Simulation summary

When Na₂AgOsCl₈ (P2/m) is calculated with r²SCAN+rVV10 shifted to the HSE06 gap, the refractive index at long wavelengths is 3.62, the electronic permittivity is 13.1, the refractive index at 589 nm is 1.95, the birefringence at long wavelengths is 2.847, the birefringence at 589 nm is 0.820 and the onset of direct absorption at 1 per μm is 0.44 eV.
When Al₂Se₃ (I4₁md) is calculated with r²SCAN+rVV10 shifted to the HSE06 gap, the refractive index at long wavelengths is 2.24, the electronic permittivity is 5.00, the refractive index at 589 nm is 2.33, the birefringence at long wavelengths is 0.001, the birefringence at 589 nm is 0.004 and the Abbe number is 18.
We ran r²SCAN shifted to the HSE06 gap on Ag2MnSiS4 (I-42m) and found that its refractive index at long wavelengths is 2.37, its electronic permittivity is 5.64, its refractive index at 589 nm is 2.51, its birefringence at long wavelengths is 0.064, its birefringence at 589 nm is 0.067 and its onset of direct absorption at 1 per μm is 2.74 eV.
When Cs₂CuAsO₄ (P2₁/m) is calculated with r²SCAN shifted to the HSE06 gap, the refractive index at long wavelengths is 1.72, the electronic permittivity is 2.96, the refractive index at 589 nm is 1.75, the birefringence at long wavelengths is 0.046, the birefringence at 589 nm is 0.060 and the Abbe number is 33.
When Ra2NH (P-3m1) is calculated with r²SCAN+rVV10 shifted to the HSE06 gap, the refractive index at long wavelengths is 2.63, the electronic permittivity is 6.91, the refractive index at 589 nm is 3.03, the birefringence at long wavelengths is 0.005, the birefringence at 589 nm is 0.030 and the onset of direct absorption at 1 per μm is 2.51 eV.
When Sr₅Bi₂Te₂S₆ (P3̄m1) is calculated with r²SCAN shifted to the HSE06 gap+SOC, the refractive index at long wavelengths is 3.01, the electronic permittivity is 9.08, the refractive index at 589 nm is 3.25, the birefringence at long wavelengths is 0.335, the birefringence at 589 nm is 0.020 and the onset of direct absorption at 1 per μm is 0.72 eV.
We ran r²SCAN shifted to the HSE06 gap on Li₅NpSe₅ (C2/m) and found that its refractive index at long wavelengths is 2.81, its electronic permittivity is 7.91, its refractive index at 589 nm is 2.65, its birefringence at long wavelengths is 0.299, its birefringence at 589 nm is 0.071 and its onset of direct absorption at 1 per μm is 0.98 eV.
When GeTaF7 (P21) is calculated with r²SCAN+rVV10 shifted to the HSE06 gap, the refractive index at long wavelengths is 1.68, the electronic permittivity is 2.81, the refractive index at 589 nm is 1.70, the birefringence at long wavelengths is 0.016, the birefringence at 589 nm is 0.015 and the Abbe number is 43.
We ran r²SCAN shifted to the HSE06 gap on Na₂MgCuH₅ (Cmc2₁) and found that its refractive index at long wavelengths is 1.91, its electronic permittivity is 3.64, its refractive index at 589 nm is 1.99, its birefringence at long wavelengths is 0.152, its birefringence at 589 nm is 0.196 and its Abbe number is 16.
We ran r²SCAN shifted to the HSE06 gap on La₂Zn₂O₅ (Pnma) and found that its refractive index at long wavelengths is 2.02, its electronic permittivity is 4.07, its refractive index at 589 nm is 2.06, its birefringence at long wavelengths is 0.033, its birefringence at 589 nm is 0.036 and its Abbe number is 36.
We ran r²SCAN+U+rVV10 shifted to the HSE06 gap on Ba2MnCl6 (P21/c) and found that its refractive index at long wavelengths is 1.77, its electronic permittivity is 3.14, its refractive index at 589 nm is 1.80, its birefringence at long wavelengths is 0.021, its birefringence at 589 nm is 0.022 and its Abbe number is 44.
When Sr₂La₂CuMnO₈ (C2/m) is calculated with r²SCAN+U shifted to the HSE06 gap, the refractive index at long wavelengths is 2.45, the electronic permittivity is 6.02, the refractive index at 589 nm is 2.79, the birefringence at long wavelengths is 0.570, the birefringence at 589 nm is 1.066 and the onset of direct absorption at 1 per μm is 1.60 eV.
When C₁₀H₁₈N₂O₃ (P2₁) is calculated with r²SCAN+rVV10 shifted to the HSE06 gap, the refractive index at long wavelengths is 1.58, the electronic permittivity is 2.50, the refractive index at 589 nm is 1.59, the birefringence at long wavelengths is 0.020, the birefringence at 589 nm is 0.020 and the Abbe number is 64.
We ran r²SCAN+rVV10 shifted to the HSE06 gap on Ag₃As₁₁ (Cm) and found that its refractive index at long wavelengths is 3.55, its electronic permittivity is 12.6, its refractive index at 589 nm is 4.73, its birefringence at long wavelengths is 0.135, its birefringence at 589 nm is 0.196 and its onset of direct absorption at 1 per μm is 1.49 eV.
When C10H10O4 (P21/c) is calculated with r²SCAN+rVV10 shifted to the HSE06 gap, the refractive index at long wavelengths is 1.66, the electronic permittivity is 2.75, the refractive index at 589 nm is 1.69, the birefringence at long wavelengths is 0.150, the birefringence at 589 nm is 0.165 and the Abbe number is 34.
When TiP₂O₆F₂ (P3̄m1) is calculated with r²SCAN+rVV10 shifted to the HSE06 gap, the refractive index at long wavelengths is 1.74, the electronic permittivity is 3.02, the refractive index at 589 nm is 1.78, the birefringence at long wavelengths is 0.109, the birefringence at 589 nm is 0.125 and the Abbe number is 25.
We ran r²SCAN+rVV10 shifted to the HSE06 gap on SrHgAl2Br8 (R-3) and found that its refractive index at long wavelengths is 1.84, its electronic permittivity is 3.39, its refractive index at 589 nm is 1.89, its birefringence at long wavelengths is 0.017, its birefringence at 589 nm is 0.021 and its Abbe number is 27.
When Ba₂PdH₄ (Pnma) is calculated with r²SCAN shifted to the HSE06 gap, the refractive index at long wavelengths is 2.48, the electronic permittivity is 6.15, the refractive index at 589 nm is 2.84, the birefringence at long wavelengths is 0.061, the birefringence at 589 nm is 0.172 and the onset of direct absorption at 1 per μm is 2.46 eV.
When Ba₂LaPaS₆ (P2₁/c) is calculated with r²SCAN+rVV10 shifted to the HSE06 gap, the refractive index at long wavelengths is 2.33, the electronic permittivity is 5.44, the refractive index at 589 nm is 2.47, the birefringence at long wavelengths is 0.018, the birefringence at 589 nm is 0.023 and the Abbe number is 12.
We ran r²SCAN shifted to the HSE06 gap on K₂UO₂F₄ (C2/m) and found that its refractive index at long wavelengths is 1.58, its electronic permittivity is 2.49, its refractive index at 589 nm is 1.59, its birefringence at long wavelengths is 0.175, its birefringence at 589 nm is 0.180 and its Abbe number is 60.
When C₁₃H₁₇NO₄ (P1̄) is calculated with r²SCAN+rVV10 shifted to the HSE06 gap, the refractive index at long wavelengths is 1.66, the electronic permittivity is 2.74, the refractive index at 589 nm is 1.68, the birefringence at long wavelengths is 0.170, the birefringence at 589 nm is 0.187 and the Abbe number is 35.
We ran r²SCAN shifted to the HSE06 gap+SOC on Pb₅SnBr₁₂ (C2/m) and found that its refractive index at long wavelengths is 2.26, its electronic permittivity is 5.13, its refractive index at 589 nm is 2.42, its birefringence at long wavelengths is 0.099, its birefringence at 589 nm is 0.122 and its onset of direct absorption at 1 per μm is 2.90 eV.
When CuI (P3m1) is calculated with r²SCAN shifted to the HSE06 gap+SOC, the refractive index at long wavelengths is 2.32, the electronic permittivity is 5.41, the refractive index at 589 nm is 2.44, the birefringence at long wavelengths is 0.071, the birefringence at 589 nm is 0.084 and the onset of direct absorption at 1 per μm is 2.95 eV. Measurements on CuI (F-43m) find an electronic permittivity of 4.84. Measurements on CuI (marshite, zincblende, F-43m) find a refractive index of 2.313 (at 656 nm).
When Yb(H₂PO₂)₃ (C2/m) is calculated with r²SCAN+rVV10 shifted to the HSE06 gap, the refractive index at long wavelengths is 1.54, the electronic permittivity is 2.38, the refractive index at 589 nm is 1.55, the birefringence at long wavelengths is 0.030, the birefringence at 589 nm is 0.031 and the Abbe number is 81.
We ran r²SCAN shifted to the HSE06 gap on K₃ReH₈ (I4̄2m) and found that its refractive index at long wavelengths is 1.78, its electronic permittivity is 3.17, its refractive index at 589 nm is 1.82, its birefringence at long wavelengths is 0.032, its birefringence at 589 nm is 0.042 and its Abbe number is 29.
We ran r²SCAN+rVV10 shifted to the HSE06 gap on HoCl₂F (Immm) and found that its refractive index at long wavelengths is 1.69, its electronic permittivity is 2.85, its refractive index at 589 nm is 1.71, its birefringence at long wavelengths is 0.161, its birefringence at 589 nm is 0.174 and its Abbe number is 46.
We ran r²SCAN+rVV10 shifted to the HSE06 gap on CsKTcI₆ (P312) and found that its refractive index at long wavelengths is 2.05, its electronic permittivity is 4.19, its refractive index at 589 nm is 2.39, its birefringence at long wavelengths is 0.037, its birefringence at 589 nm is 0.188 and its onset of direct absorption at 1 per μm is 2.26 eV.
We ran r²SCAN shifted to the HSE06 gap on RbBa(BF₄)F₂ (P1) and found that its refractive index at long wavelengths is 1.44, its electronic permittivity is 2.07, its refractive index at 589 nm is 1.44, its birefringence at long wavelengths is 0.012, its birefringence at 589 nm is 0.013 and its Abbe number is 110.
When Ba₃Ga₂As₄ (C2/c) is calculated with r²SCAN+rVV10 shifted to the HSE06 gap, the refractive index at long wavelengths is 3.13, the electronic permittivity is 9.78, the refractive index at 589 nm is 4.02, the birefringence at long wavelengths is 0.192, the birefringence at 589 nm is 0.374 and the onset of direct absorption at 1 per μm is 1.78 eV.
When TlIrCl₆ (R3̄m) is calculated with r²SCAN+rVV10 shifted to the HSE06 gap, the refractive index at long wavelengths is 2.16, the electronic permittivity is 4.65, the refractive index at 589 nm is 2.82, the birefringence at long wavelengths is 0.707, the birefringence at 589 nm is 1.914 and the onset of direct absorption at 1 per μm is 2.09 eV.
We ran r²SCAN shifted to the HSE06 gap on KGaGe (P6̄m2) and found that its refractive index at long wavelengths is 3.84, its electronic permittivity is 14.7, its refractive index at 589 nm is 2.66, its birefringence at long wavelengths is 2.170, its birefringence at 589 nm is 0.520 and its onset of direct absorption at 1 per μm is 0.97 eV.
We ran r²SCAN+rVV10 shifted to the HSE06 gap on KScPuBr6 (P-31c) and found that its refractive index at long wavelengths is 2.31, its electronic permittivity is 5.33, its refractive index at 589 nm is 1.43, its birefringence at long wavelengths is 0.680, its birefringence at 589 nm is 0.736 and its onset of direct absorption at 1 per μm is 1.00 eV.